Computed values

[HSE06] Cu2Ga2TeSe3 in C2, no. 5: volume = 23.5 Å³ per atom
[r²SCAN] MnFe4B2P in I4/mcm, no. 140: volume = 9.7 Å³ per atom
[r²SCAN] Na3InO3 in P-1, no. 2: volume = 15.2 Å³ per atom
[r²SCAN] CaPd2Au4 in I4/mmm, no. 139: volume = 18.5 Å³ per atom
[PBEsol] Cu8Ga7SbO16 in C2/m, no. 12: volume = 11.4 Å³ per atom
[r2SCAN+U] LiMoO3 in Cc, no. 9: volume = 10.2 Å³ per atom
[r2SCAN+rVV10] CdSn2Te in I-42d, no. 122: volume = 36.0 Å³ per atom
[r2SCAN+rVV10] Cu2Ni3Se8 in R-3m, no. 166: volume = 18.4 Å³ per atom
[r²SCAN] SmNiSi3 in I4mm, no. 107: volume = 16.1 Å³ per atom
[r2SCAN+rVV10] KDyS2 in R-3m: volume = 25.4 Å³ per atom; vs expt.: volume = 25.68 Å³/atom (294 K, diffraction)
[vdW-DF-cx] PtTe2 in P-3m1: volume = 24.5 Å³ per atom; vs expt.: volume = 24.43 Å³/atom (diffraction)
[r²SCAN] NaDyW2O8 in I-4: volume = 12.6 Å³ per atom
[r²SCAN] BaAg2SnTe4 in I222, no. 23: volume = 34.8 Å³ per atom
[r²SCAN] Eu2Mo3O12 (europium molybdate) in C2/c, no. 15: volume = 13.9 Å³ per atom; vs expt.: volume = 13.86 Å³/atom (300 K, diffraction)
[r²SCAN] PtGe2 (platinum digermanide) in Pnnm, no. 58: volume = 17.7 Å³ per atom; vs expt.: volume = 17.39 Å³/atom (diffraction)
[HSEsol] Cs10AsNS8Cl4 in Imm2, no. 44: volume = 37.8 Å³ per atom